First-principles data

hybrid DFT (HSE06) run on ordered K0.5Na0.5InI2 (P2/m), neutral argon in an interstitial position, periodic cell with 32 atoms finished: calculated widest gap near the Fermi level = 2.822 eV, calculated gap between filled and empty levels = 2.822 eV
hybrid DFT (HSE06) run on Ta2O5 (Pmmn), Y substituting for Ta, 12.5% Y (remark: doubtful: the moment doesn't fit the electron count, so bands are partly filled on this k-mesh) finished: calculated widest gap near the Fermi level = 1.516 eV, calculated gap between filled and empty levels = 0.000 eV, net spin moment of the cell = 1.556 μB, largest spin moment on one atom = 0.685 μB [lab value: undoped Ta2O5 (phase not stated): band gap 4.0 eV (approximate)]
r²SCAN+D3(BJ)-ATM run on Rb3LuF6 (C2/m) finished: calculated widest gap near the Fermi level = 5.843 eV, calculated gap between filled and empty levels = 5.843 eV
M05-2X run on Cs3Cd3SCl5Br3 (Cm), middle pair finished: calculated widest gap near the Fermi level = 4.449 eV, calculated gap between filled and empty levels = 4.449 eV, net spin moment of the cell = 2 μB, largest spin moment on one atom = 0.547 μB
B3LYP run on ordered HfS1.5Se0.5 (P3m1), tantalum-on-hafnium substitution (site 4 of 4), 1-in-12 replacement finished: calculated widest gap near the Fermi level = 0.607 eV, calculated gap between filled and empty levels = 0.000 eV
r²SCAN+D3(BJ)-ATM run on CdCaBaSb2 (Cmc2_1), neutral barium vacancy, periodic cell with 30 atoms finished: calculated widest gap near the Fermi level = 0.652 eV, calculated gap between filled and empty levels = 0.000 eV
HSE06+D3(BJ) run on ordered SnW0.5Mo0.5S4 (P3m1) finished: calculated widest gap near the Fermi level = 0.286 eV, calculated gap between filled and empty levels = 0.286 eV
hybrid DFT (HSE06) run on hexagonal tungsten trioxide (P6/mmm), manganese-on-tungsten substitution, 16.7% Mn-doped finished: calculated widest gap near the Fermi level = 0.830 eV, calculated gap between filled and empty levels = 0.238 eV, net spin moment of the cell = 1 μB, largest spin moment on one atom = 2.822 μB [lab value: WO3 (hexagonal, P6/mmm): band gap 2.74 eV (nanostructure, UV-vis diffuse reflectance)]
AM05 run on Pb5SnTe6 (P-3m1), Bi substituting for Pb (site 1 of 3), 1 in 15 finished: calculated widest gap near the Fermi level = 0.578 eV, calculated gap between filled and empty levels = 0.000 eV
hybrid DFT (HSE06) run on TlKSe2 (I4/mcm), mercury-on-thallium substitution, 1-in-8 replacement finished: calculated widest gap near the Fermi level = 1.864 eV, calculated gap between filled and empty levels = 0.000 eV
hybrid DFT (HSE06) run on In7As4Sb3 (R3), silicon-on-arsenic substitution (site 2 of 2), 1-in-8 replacement finished: calculated widest gap near the Fermi level = 0.292 eV, calculated gap between filled and empty levels = 0.000 eV
hybrid DFT (HSE06) run on ZnCd5STe5 (Pmm2), neutral cadmium vacancy (site 3 of 5), periodic cell with 24 atoms finished: calculated widest gap near the Fermi level = 1.726 eV, calculated gap between filled and empty levels = 1.726 eV